[r2SCAN meta-GGA] ScIr3Sn2 (P6/mmm, #191): mean atomic volume = 19.6 Å³/atom
[r2SCAN meta-GGA] Li2MgO2 (P-3m1, #164): mean atomic volume = 8.4 Å³/atom
[r2SCAN+rVV10] RbScTe2 (R-3m, #166): mean atomic volume = 33.7 Å³/atom
[r2SCAN meta-GGA] La4CuAu2As8 (Cm): mean atomic volume = 23.4 Å³/atom
[r2SCAN meta-GGA] Ba2LuHfHO5 (Cmcm, #63): mean atomic volume = 15.0 Å³/atom
[HSEsol] Ag24BiO4(PO4)7 (I23, #197): mean atomic volume = 13.6 Å³/atom
[r2SCAN meta-GGA] Ba2PdPt (P-3m1, #164): mean atomic volume = 30.7 Å³/atom
[r2SCAN+rVV10] HfWSe4Cl2 (C2, #5): mean atomic volume = 23.7 Å³/atom
[r2SCAN+rVV10] CsHf8Zn2Bi4 (P4/mmm, #123): mean atomic volume = 26.4 Å³/atom
[r2SCAN meta-GGA] WRe2N3 (P4/mmm, #123): mean atomic volume = 11.1 Å³/atom
[r2SCAN meta-GGA] ThC (P63/mmc, #194): mean atomic volume = 19.2 Å³/atom; vs observed: ThC (Fm-3m): volume 24.46 Å³/atom (diffraction)
[r2SCAN meta-GGA] LiRe2Al5 (P4/mmm, #123): mean atomic volume = 14.5 Å³/atom
[r2SCAN meta-GGA] SrCaFe2O5 (P212121): mean atomic volume = 12.9 Å³/atom
[r2SCAN+U+rVV10] Cu13O12(O2) (P-1, #2): mean atomic volume = 10.0 Å³/atom
[r2SCAN meta-GGA] Ti2Cr2C3 (C2/m): mean atomic volume = 10.5 Å³/atom
[r2SCAN+rVV10] CuMgInTe3 (Cm): mean atomic volume = 31.0 Å³/atom
[r2SCANh] Cd7TlP16 (P1, #1): mean atomic volume = 23.6 Å³/atom
[r2SCAN meta-GGA] KMo2O5 (P2/m, #10): mean atomic volume = 11.8 Å³/atom
[r2SCAN meta-GGA] antifluorite Mg2Ge (Fm-3m, #225): mean atomic volume = 21.5 Å³/atom
[HSEsol] KCd26Se26I (F-43m, #216): mean atomic volume = 28.7 Å³/atom
[r2SCAN meta-GGA] Mo3GaSi5 (I4mm): mean atomic volume = 13.7 Å³/atom
[r2SCAN+rVV10] HfPtSn (F-43m): mean atomic volume = 21.1 Å³/atom; vs observed: volume 20.94 Å³/atom (diffraction)
[r2SCAN meta-GGA] CaIrO3 (Pnma, #62): mean atomic volume = 11.5 Å³/atom; vs observed: CaIrO3 (Cmcm): volume 11.29 Å³/atom (2 K, diffraction)
[r2SCAN+U] Ba6Mg2MnHfMo2O18 (Immm, #71): mean atomic volume = 13.3 Å³/atom